Simulation summary

According to LDA, the (001) surface plane of calcium lanthanum selenide CaLaSe2 (I4_1/amd, no. 141) (17.8 Å thick layer) (remark: doubtful: it includes the strain energy of another functional's geometry) has a specific surface energy of 0.59 J/m². According to r²SCAN, Ge substituting for O in rutile SnO2 (P42/mnm) (25% Ge) (remark: doubtful) has a RI at 589 nm of 2.349. At the r²SCAN level, ordered CuGa0.75Al0.25O2 (P-3m1, no. 164) shows a formation energy per atom of -1.70 eV/atom. At the SevenNet-l3i5 (machine-learned potential) level, HgCd2SSe2 (Cmc2_1, no. 36) shows a formation energy per atom of -0.47 eV/atom. According to GGA-PBEsol, Sc substituting for Cu in Cu2Al3 (P-3m1) (1 in 18) has a substitution energy E_sub of 1.80 eV. According to PBEsol+DMFT, the chromium titanium niobium nitride Cr2Ti3NbN6 (P3m1, no. 156) has a largest long-lived d-shell local moment in the paramagnetic state of 2.540 Bohr magnetons and a maximum short-time (τ = 0) d-shell moment of 2.841 Bohr magnetons. At the r2SCAN+SOC level, Ti9ZnIn2 (P4/mmm) shows a N(E) within ~0.4 eV of E_F of 1.193 states/eV per atom. According to r²SCAN, the (100) surface of CdHg4Te5 (Imm2) (9.2 Å film) has an IP of 5.20 eV. According to optB88-vdW, a (100) film of NbPt (about 9 Å thick, with Ta for the outermost Nb) has a vacuum work function of 5.10 eV. At the r2SCAN+SOC level, a neutral Bi-on-Zr antisite (site 1 of 2) in Zr3Ni4Bi2Sb2 (Fmm2) (33-atom cell, from the pure elements) shows a defect formation energy of 3.65 eV. At the r²SCAN level, CsYbI3 (Pnma) shows a formation energy per atom of -1.93 eV/atom. At the LDA level, a Ge substitutional on Mo (site 2 of 2) in zinc molybdenum oxide Zn3Mo2O9 (P2_1/m, no. 11) (site fraction 1/4) shows a calculated maximum bandgap in the neighbourhood of the Fermi energy of 2.933 eV and a calculated energy separation between the highest filled and lowest empty states of 0.000 eV. At the LDA level, SnAg2MgTeSe3 (Cm, no. 8) (remark: doubtful: it includes the strain energy of another functional's geometry) shows an alloy formation enthalpy from the I-42m parent compounds MgAg2SnTe4 and MgAg2SnSe4 of 4.858 meV per atom. At the r²SCAN level, the neutral P vacancy (site 3 of 8) in ordered In0.375Ga0.125Al0.5P (P3m1, no. 156) (supercell of 48 atoms) shows a largest local magnetic moment (spin contribution) of 0.090 Bohr magnetons. At the PET-OMat-S (machine-learned potential) level, a Ti substitutional on vanadium in magnesium vanadium rhodium boride Mg2VRh5B2 (P4/mbm, no. 127) (site fraction 1/4) shows a substitution energy E_sub of -1.10 eV. According to HSE06, the (010) surface plane of zirconium molybdenum nitride ZrMoN2 (Pnma, no. 62) (4.5 Å thick layer) has a vacuum work function of 3.77 eV. At the HSE06+D3 level, a sheet of LaTlI (P-3m1) (1 layer) shows an IP of 4.19 eV. According to vdW-DF2, a Ta substitutional on Nb (next to 3 Hf, 3 Mo and 6 Nb) in hafnium niobium molybdenum carbide Hf3Nb2Mo3C4 (P3m1, no. 156) (25% Ta doping) has a N(E) within ~0.4 eV of E_F of 0.722 states/eV per atom. At the r²SCAN level, neutral antisite Cu on the Ni sublattice (6-fold site) in copper cobalt nickel sulfide CuCo3Ni2S8 (R3m, no. 160) (supercell of 28 atoms) shows an avg. 1NN radial relaxation around the defect (+ outward, − inward) of 0.052 Å and a greatest distance moved by any host atom of 0.057 Å. According to HSE06, ordered ScTa0.5Nb0.5O4 (P2, no. 3) has a median of the optical transition energies of 9.027 eV. According to SevenNet-l3i5 (machine-learned potential), the yttrium copper arsenide YCuAs2 (I4/mmm, no. 139) has a C44 of 39.15 GPa, a Hill-averaged Poisson ratio of 0.314, a longitudinal wave velocity of the polycrystalline aggregate of 4.766 km/s, a shear sound speed (polycrystalline) of 2.481 km/s and an elastic Debye temperature θ_D of 310.1 K. Experiment gives YCuAs2 (P4/nmm) a Debye temperature of 265 K (polycrystal, calorimetric, heat-pulse calorimetry). At the LDA level, a freestanding sheet of ordered ReS0.5Se0.5Te (P-1, no. 2) (1L) shows an electron affinity χ of 4.16 eV. According to HSE06, the (110) surface of CrIrGa2 (Fm-3m) (8.5 Å film) has a net spin moment of 0.90 μB per atom. According to GGA-PBEsol, a Mo substitutional on Bi in kusachiite (copper bismuth oxide) (site fraction 1/8) (remark: not the ground state) has a N(E) within ~0.4 eV of E_F of 0.199 states/eV per atom, a spin polarization P close to the Fermi level of -28.79 %, a total spin magnetic moment of the cell of 1 Bohr magnetons and a largest local magnetic moment (spin contribution) of 0.329 Bohr magnetons. According to MACE-MPA-0 (machine-learned potential), the uranium copper oxide UCuO4 (P2_1/c, no. 14) has a formation energy per atom of -2.37 eV/atom. At the MGGAC level, intermetallic Sc4RuAg3 (P4/mmm, no. 123) shows a N(E) within ~0.4 eV of E_F of 0.728 states/eV per atom. According to HSE12, intermetallic Ca2AgIn8 (P4/mmm, no. 123) has a N(E) within ~0.4 eV of E_F of 0.353 states/eV per atom. According to HSE06, neutral interstitial Cl in barium zinc chloride BaZnCl4 (Pbcn, no. 60) (supercell of 24 atoms) has a calculated maximum bandgap in the neighbourhood of the Fermi energy of 3.548 eV, a calculated energy separation between the highest filled and lowest empty states of 2.118 eV, a total spin magnetic moment of the cell of 1 Bohr magnetons and a largest local magnetic moment (spin contribution) of 0.593 Bohr magnetons. According to GGA-PBEsol, the yttrium zirconium nitride Y2ZrN3 (P-3m1, no. 164) has a formation energy per atom of -1.90 eV/atom. According to HSE03, the (100) surface of Mg2CdZn2Te5 (I-4m2) (8.9 Å film) has a calculated direct gap E_g,dir of 2.481 eV. According to HSE06+D3, a freestanding sheet of Bi2ScSbSe6 (Cm, no. 8) (2 layers thick) has a calculated E_gap of 0.95 eV. According to LDA, a neutral In-on-Te antisite in Pd7InBi2Te2 (I4/mmm) (24-atom cell, from the pure elements) (remark: doubtful: it includes the strain energy of another functional's geometry) has a defect formation energy of 0.04 eV.